DFT results

GW (G0W0 from PBE) predicts that ordered Zr0.75Ti0.25O2 (space group P-43m, #215) has a calculated E_g of 5.13 eV.
revPBE predicts that Al3 As2 P1 (space group Cmc21, #36) has a calculated E_g of 1.89 eV.
HSE06@PBE gives As1 Ga1 a calculated E_g of 0.85 eV. In experiments on As1 Ga1 (F-43m), the band gap is 1.42 eV (cubic, direct).
SCAN predicts that Mn2 Ni9 Pt1 (space group Cmmm, #65) has a calculated E_g of 0.00 eV.
r2SCAN predicts that As1 Ir2 S2 Sb1 (space group P21, #4) has a calculated E_g of 1.42 eV.
r²SCAN+rVV10 predicts that O5 Ta2 (space group Cmmm, #65) has a calculated E_g of 2.66 eV. Measurements on O5 Ta2 (phase not stated) find a band gap of 3.9 eV.
PBEsol predicts that the hexagonal InGaO3 (10-10) surface (space group P63/mmc, #194) (8.6 Å thick film) has a calculated E_g of 1.01 eV. Measurements on bulk InGaO3 (β-Ga2O3 type, C2/m) find a band gap of 3.3 eV (approximate).
PBEsol predicts that the chalcopyrite LiInTe2 (110) surface (space group I-42d, #122) (4.6 Å thick film) has a calculated E_g of 1.63 eV. In the lab, bulk LiInTe2 (tetragonal, I-42d) shows a band gap of 1.5 eV (direct).
HSE06@PBE gives the ordered Ga0.5Al0.5As (11-20) surface (space group P3m1, #156) (12.0 Å thick film) a calculated E_g of 1.83 eV.
PBE gives the Bi1 La1 Sr1 (100) surface (space group I4/mmm, #139) (4.9 Å thick film) a calculated E_g of 0.00 eV.
revPBE+D3(BJ) gives the (11-20) surface of Al4P2AsSb (space group R3m) (6.0 Å film) (remark: doubtful: so small a gap may close between the k-points) a calculated E_g of 0.04 eV.
RPBE predicts that Ge2 Se1 Sn1 Te2 (space group P3m1, #156) has a calculated E_g of 0.61 eV.
HSE06@PBE predicts that the (110) surface of HfSiO4 (space group I41/amd) (7.0 Å film) has a calculated E_g of 6.11 eV. Measurements on bulk HfSiO4 (amorphous) find a band gap of 6.0 eV.
PBE0 predicts that cubic perovskite CsHgF3 has a calculated E_g of 3.13 eV.
rev-vdW-DF2 gives the C1 Ge3 Si3 Sn1 (010) surface (space group Cm, #8) (5.7 Å thick film) a calculated E_g of 0.00 eV.
HSE06@PBE predicts that the wurtzite CdTe (10-10) surface (space group P63mc, #186) (8.1 Å thick film) has a calculated E_g of 2.01 eV. When CdTe (P63mc) is measured, the band gap is 1.47 eV (film, UV-Vis absorption).